Calculated properties

formula  space group  case  functional  volume per atom [Å^3/atom]  experimental value
calcium silver arsenide Ca2AgAs  Fm-3m  -  DFT-PBEsol  23.2  -
Ga3AlAs2Bi2  P3m1  -  PET-OMat-S (machine-learned potential)  28.5  -
δ-AuSn  -  -  MACE-MPA-0 (machine-learned potential)  23.8  volume = 22.35 Å³/atom (diffraction)
calcium silver zinc silicide CaAgZnSi2  I-4m2  -1.5% biaxial strain parallel to (001)  PET-OMat-S (machine-learned potential)  18.4  -
Al7AsInN5P2  Pm  +2% uniaxial strain parallel to [010]  SOGGA11  14.5  -
cubic perovskite CaCl3Cs  Pm-3m  -  SCAN  31.4  -
SnSi7  R3m  -2% biaxial strain in the (0001) plane  GFN1-xTB (tight binding)  22.4  -
Sr2WAlO6  Fm-3m  -  DFT (LDA)  11.2  -
LaPtSbO6  P312  -  vdW-DF-cx  14.2  -
sodium thallium cadmium sulfide NaTlCdS2  C2/m  -  DFT-PBEsol  25.1  -
RaN2  C2/c  -  PET-MAD-S 1.6 (machine-learned potential)  20.5  -
MgY2Sc intermetallic  P4/mmm  -  DFT-r2SCAN  28.6  -
scandium gallium aluminum nitride ScGaAlN3  I4mm  -  PET-OMat-S (machine-learned potential)  10.0  -
CN2Ni  P-6m2  P = 8 GPa  BEEF-vdW  9.5  CN2Ni (P63/mmc) at ambient pressure: volume = 9.98 Å³/atom (293 K, diffraction)
titanium gallium carbide Ti3GaC  Cmcm  -1.6% uniaxial strain parallel to [001]  DFT-PBEsol  13.6  -
lead indium nitride PbInN  P4/nmm  -  optB86b-vdW  20.3  -